DFT results

Calculations on rock salt BaS (Fm3̄m) with GGA-PBEsol (remark: without LO-TO splitting) yield a top zone-centre optical mode of 147 cm^-1. In the lab, BaS (Fm-3m) shows a highest zone-centre phonon of 150 cm⁻¹ (infrared reflection TO mode).

Calculations on Sn₃STe₂ (P3̄m1) with GGA-PBEsol (remark: without LO-TO splitting) yield a top zone-centre optical mode of 179 cm^-1.

Calculations on TiMo₃ (Cmmm) with r²SCAN (remark: without LO-TO splitting) yield a top zone-centre optical mode of 256 cm^-1.

With EAM (force field), we obtain for β1-Cu₃Al (remark: without LO-TO splitting) a top zone-centre optical mode of 391 cm^-1.

With r²SCAN, we obtain for ZnIn2 (Fm-3m) (remark: without LO-TO splitting) a top zone-centre optical mode of 137 cm^-1.

With r²SCAN, we obtain for D022 TiAl₃ (remark: without LO-TO splitting) a top zone-centre optical mode of 361 cm^-1.

With GGA-PBEsol, we obtain for B1 YSe (remark: without LO-TO splitting) a top zone-centre optical mode of 213 cm^-1.

Calculations on TiHfCO (P4/mmm) with r²SCAN (remark: without LO-TO splitting) yield a top zone-centre optical mode of 561 cm^-1.